{"formula": "rhombohedral VB₂", "sg": "R3̄m, rhombohedral", "case": "-1.6% uniaxial strain parallel to [0001]", "xc": "rSCAN", "DOS near E_F (about ±0.2 eV) [states/eV per atom]": 0.179}
{"formula": "orthorhombic Cd₄HgTe₅", "sg": "Imm2, orthorhombic", "xc": "GW (G₀W₀@r2SCAN)", "theoretical band gap [eV]": 1.11, "experiment": "Cd4HgTe5 (alloy, F-43m): band gap 1.05 eV (300 K, optical transmission)"}
{"formula": "monoclinic BaPb₂SnTe₄", "sg": "P2/m, monoclinic", "xc": "DD-RSH-CAM", "theoretical band gap [eV]": 0.94}
{"formula": "Ba2CuAgCd2S5", "sg": "Cm", "xc": "HSE", "theoretical smallest direct gap [eV]": 2.047}
{"formula": "Li2MgZnBi2", "sg": "P-4m2", "xc": "BEEF-vdW", "V/N [Å³/atom]": 25.9}
{"formula": "hexagonal HfN", "sg": "P6₃/mmc, hexagonal", "xc": "PET-OMat-S (machine-learned potential)", "V/N [Å³/atom]": 11.7, "experiment": "HfN (Fm-3m): volume 11.53 Å³/atom (diffraction)"}
{"formula": "rhombohedral Y₂TeH₄", "sg": "R3̄m, rhombohedral", "xc": "r²SCAN", "theoretical smallest direct gap [eV]": 1.778}
{"formula": "cubic In₇Al", "sg": "Fm3̄m, cubic", "xc": "LAK", "remark": "doubtful", "DOS near E_F (about ±0.2 eV) [states/eV per atom]": 0.460}